Computed values

At the r2SCAN level, Cu3Si [Pm-3m] (no spin) shows a heat of formation of 0.0 eV per atom. In the lab, Cu3Si (phase not stated) shows a formation enthalpy of -13.6 kJ/mol. According to r2SCAN+rVV10, SnCd2Sc [P4/mmm] has a V/N of 21 Å³/atom. At the r2SCAN level, RhCo2Si [F-43m] shows an incompressibility of 224 GPa. According to PBEsol+DMFT at 600 K with a fixed double counting, Fe4Nb4TaGe4 [I4/m] (double counting: fixed, bands: pbesol, kelvin: 600) has a minimum of the magnetic-ion character at the VBM and at the CBM (DMFT, 0 if gapless or if the gap is set by a wide band) of 0.00 %. According to r2SCAN+U+rVV10, V2O5 [P21/m] has a V/N of 13 Å³/atom. As measured, V2O5 (Pmmn) has a volume of 12.65 Å³/atom (diffraction). According to r2SCAN, Nb6Si [P63/mmc] has a net magnetization of 0.0 μB/atom. At the r2SCAN level, V14AlN15 [R-3m] shows a heat of formation of -1.4 eV per atom. At the r2SCAN+rVV10 level, SnLa2O4 [C2/c] shows a V/N of 18 Å³/atom. According to r2SCAN, Th3SeS2 [P-3m1] has a net magnetization of 0.0 μB/atom. At the r2SCAN+rVV10 level, MoV2O8 [P21/m] shows a computed energy band gap of 1.9 eV. According to PBEsol+DMFT at 600 K with a fixed double counting, paramagnetic, AuCr2C [P63/mmc] (double counting: fixed, bands: pbesol, kelvin: 600) has a computed paramagnetic-phase band gap from dynamical mean-field theory of 0.0 eV, a m*/m_band (DMFT) of 1.90, a DMFT Sommerfeld coefficient per mole of formula units of 21.0 mJ/(mol K²), a largest dynamically screened local magnetic moment along a single axis in the paramagnetic phase (DMFT) of 0.90 Bohr magnetons and a largest single-axis instantaneous local moment from dynamical mean-field theory of 2.24 Bohr magnetons. At the r2SCAN+U level, monoclinic wolframite-type WCuO4 shows an energy gain ΔE of the lowest spin order identified, collinear or noncollinear, vs. the candidate's own order of 0.0 meV per magnetic atom, an energy gain of noncollinear order at fixed geometry of 0.0 meV per magnetic atom, a stabilisation energy of non-collinear magnetic order with respect to the lowest-energy collinear order of 0.0 meV per magnetic atom, a noncoplanar energy gain ΔE vs. the lowest collinear or coplanar spin arrangement of 0.0 meV per magnetic atom, a ΔE = E(FM) − E(lowest order, noncollinear included) of 9 meV per magnetic atom and a μ₀M (noncollinearity allowed) of 0.00 T. According to r2SCAN, Al5Os8Re2Ta5 (3 1 0) [I4/m] has a surface energy of 3.2 J/m^2. According to r2SCAN, TaNiB [Pnma] has a computed energy band gap of 0.0 eV. According to r2SCAN+U, RuFe2O6 [Pbcn] has a largest site-resolved magnetic moment of 3.86 Bohr magnetons, a net magnetization of 0.00 T, a magnitude of the spin polarization at the Fermi level of 0.00 % and an energetic preference for ferromagnetism over the lowest-lying alternative ordering of -237 meV per magnetic atom. At the r2SCAN+rVV10 level, WS4 [P-1] shows a net magnetization of 0.0 μB/atom. According to HSE06, Fe8Zn3CaO16 [C2] has a heat of formation of -1.8 eV per atom. According to r2SCAN, cochromite (Cr2CoO4) has a computed energy band gap of 1.7 eV. Experimentally, Cr2CoO4 (Fd-3m) has a band gap of 2.5 eV (single crystal, 10 K, optical conductivity onset from reflectivity). At the r2SCAN level, Mo3CaP [P-6m2] shows a net magnetization of 0.0 μB/atom. According to r2SCAN+DMFT at 600 K with a fixed double counting, paramagnetic, Co7FeLi8Ge8 [P-4m2] (double counting: fixed, bands: r2scan, kelvin: 600) has a computed paramagnetic-phase band gap from dynamical mean-field theory of 0.0 eV, a largest dynamically screened local magnetic moment along a single axis in the paramagnetic phase (DMFT) of 1.18 Bohr magnetons and a largest single-axis instantaneous local moment from dynamical mean-field theory of 2.02 Bohr magnetons. According to r2SCAN+U, MoFeO4 [I41md] has a stabilisation energy of non-collinear magnetic order with respect to the lowest-energy collinear order of 3.3 meV per magnetic atom, an energy gain of noncollinear order at fixed geometry of 4.0 meV per magnetic atom, a noncoplanar energy gain ΔE vs. the lowest collinear or coplanar spin arrangement of 0.0 meV per magnetic atom, an energy gain ΔE of the lowest spin order identified, collinear or noncollinear, vs. the candidate's own order of 5.7 meV per magnetic atom, a spin-spin angle θ_ij of the nearest noncollinear pair of 48 degrees and a resultant moment per magnetic site with spin orientations relaxed of 0.00 Bohr magnetons. At the r2SCAN+rVV10 level, Ag4P3 [P-1] shows a V/N of 18 Å³/atom. At the r2SCAN+rVV10 level, PtZnAg2S4 [R-3m] shows a net magnetization of 0.0 μB/atom. According to r2SCAN+rVV10, WO3 [P63] has a heat of formation of -2.3 eV per atom. When WO3 (yellow, P21/c) is measured, the formation enthalpy is -200.8 kcal/mol (298 K). According to r2SCAN, Ga8Si [Pmma] has a computed energy band gap of 0.0 eV. According to r2SCAN+rVV10, B24As3P [R3m] has an incompressibility of 197 GPa. At the r2SCAN+U level, CrMnCuO4 [Imma] shows a D_calc of 5.40 g/cm^3 and an energy above the lowest-energy combination of other phases of 10 meV atom⁻¹. According to r2SCAN+DMFT at 600 K with a fixed double counting, paramagnetic, CoFeMn [P-3m1] (double counting: fixed, kelvin: 600) has a computed paramagnetic-phase band gap from dynamical mean-field theory of 0.0 eV, a largest dynamically screened local magnetic moment along a single axis in the paramagnetic phase (DMFT) of 2.56 Bohr magnetons and a largest single-axis instantaneous local moment from dynamical mean-field theory of 3.04 Bohr magnetons. At the PBEsol level, SrCaFe2As3P [Pm] shows a heat of formation of -0.7 eV per atom. According to r2SCAN, Zn5La4P [P-3m1] has a heat of formation of -0.6 eV per atom. According to r2SCAN+U+rVV10, Sn2VO6 [Pnnm] has a heat of formation of -2.1 eV per atom. At the r2SCAN level, ScNaTe2 [R-3m] shows a V/N of 29 Å³/atom.